With LDA, we obtain for wurtzite AlP a theoretical E_gap of 1.81 eV. As measured, AlP (F-43m) has a band gap of 2.45 eV (300 K, indirect).

With HSE06, we obtain for a (11-20)-oriented surface of wurtzite HgSe [P6_3mc] (6.5 Å film) an ionisation energy of 6.03 eV. Experimentally, HgSe (F-43m) has an ionisation energy of 5.8 eV (photoelectric threshold).

Calculations on a 2D sheet of Br2Pb [P6_3mc] (2 layers) with HSE06@PBE yield an ionisation energy of 7.54 eV.

With HSE06@PBE, we obtain for a sheet of 3R-MoS2 [R3m] (3 layers) a theoretical E_g (direct) of 2.272 eV.

With SCAN, we obtain for a neutral Sn-on-Mg antisite in antifluorite Mg2Sn [Fm-3m] (24-atom cell, Sn-rich) (remark: doubtful) an E_form of 0.60 eV.

With PBE, we obtain for Ga substituting for Sn (next to 2 Si and 2 Sn) in SiSn [I-4m2] (16.7% Ga) a density of states N(E) averaged over approximately E_F ± 0.4 eV of 0.179 states/eV per atom.

With LDA (VWN), we obtain for Ruddlesden-Popper Ba2O4Pb [I4/mmm] a theoretical E_gap of 1.17 eV. Measurements on it find a band gap of 1.7 eV (tetragonal, powder).

With PBE, we obtain for the (100) surface of Pt4GeSi [C2/m] (10.0 Å film) a density of states N(E) averaged over approximately E_F ± 0.2 eV of 0.287 states/eV per atom.

With r2SCAN, we obtain for a neutral As vacancy defect (Vac_{As}) (6-fold site) in As3K5Sn [P2_1/c] (36-atom cell) a theoretical largest spacing between adjacent energy levels near the Fermi level of 0.410 eV and a theoretical electronic gap between occupied and empty levels of 0.328 eV.

Calculations on KAgSiO3 [C2/c] with PBEsol yield a unit-cell parameter a of 6.128 Å, a b of 10.98 Å, a c lattice constant of 5.059 Å, a mass density of 4.388 g cm⁻³, a ⟨d_NN⟩ of 1.885 Å and a β angle of the conventional unit cell of 97.13 °.

With PBE0, we obtain for B6Sr [Pm-3m] a theoretical largest spacing between adjacent energy levels near the Fermi level of 1.088 eV and a theoretical electronic gap between occupied and empty levels of 1.088 eV. In the lab, it shows a band gap of 1.0 eV (cubic hexaboride (CaB6 type), 20 K, ARPES).

Calculations on P substituting for S (site 3 of 5) in Hf3ZrS5Se3 [Pm] (1 in 10) with PBE (remark: doubtful: it includes the strain energy of another functional's geometry) yield a substitution energy E_sub of 2.40 eV.